crystal, space group, case, experiment, functional, result
RbCuTe, P-6m2, -, -, PET-OMat-S (machine-learned potential), frequency of the lowest Γ-point optical mode (negative values denote imaginary frequencies) 64.62 cm-1
ZrPtSSe3, P3m1, +1.5% biaxial strain in the (0001) plane, -, r2SCAN+D3(BJ), frequency of the lowest Γ-point optical mode (negative values denote imaginary frequencies) 27.30 cm-1
RbKZn₂P₂, P3̄m1, -, -, SevenNet-0 (machine-learned potential), frequency of the lowest Γ-point optical mode (negative values denote imaginary frequencies) 45.74 cm-1
YTlSe₂, P6₃/mmc, -, -, r2SCAN, frequency of the lowest Γ-point optical mode (negative values denote imaginary frequencies) 33.33 cm-1; ⟨ε∞⟩ 7.210; static refractive index n(0) averaged over directions 2.685; linear birefringence (e-ray index minus o-ray index) 0.142
AlB2-type ZrB2, P6/mmm, -0.8% uniaxial strain along [1-100], -, SevenNet-l3i5 (machine-learned potential), frequency of the lowest Γ-point optical mode (negative values denote imaginary frequencies) 346.3 cm-1
Ta₈In, I4/mmm, -, -, PET-OMat-S (machine-learned potential), frequency of the lowest Γ-point optical mode (negative values denote imaginary frequencies) 62.06 cm-1
wurtzite CdTe, P63mc, +4.5% shear strain between [11-20] and [1-100], -, r2SCAN, frequency of the lowest Γ-point optical mode (negative values denote imaginary frequencies) 27.80 cm-1
trirutile magnesium tantalate, -, "biaxial ε∥ = -3%, (001) plane", "unstrained MgTa2O6 (P42/mnm): refractive index 2.07 (in the basal plane, direct focusing in a polarizing microscope)", r2SCAN, frequency of the lowest Γ-point optical mode (negative values denote imaginary frequencies) 28.72 cm-1; ⟨ε∞⟩ 4.724; static refractive index n(0) averaged over directions 2.174; linear birefringence (e-ray index minus o-ray index) 0.115
Ti₂GaN, R3̄m, -, -, HSE06, frequency of the lowest Γ-point optical mode (negative values denote imaginary frequencies) 132.9 cm-1
Al2GaB6, R-3m, -, -, r2SCAN, frequency of the lowest Γ-point optical mode (negative values denote imaginary frequencies) 147.9 cm-1
Y₂In₂GaN₅, R3̄m, "biaxial ε∥ = -0.75%, (101̄0) plane", -, HSE06, frequency of the lowest Γ-point optical mode (negative values denote imaginary frequencies) 46.19 cm-1
hexabromodisilane (SiBr₃), R3̄, 4 GPa, -, SevenNet-l3i5+D3(BJ) (machine-learned potential), frequency of the lowest Γ-point optical mode (negative values denote imaginary frequencies) 48.00 cm-1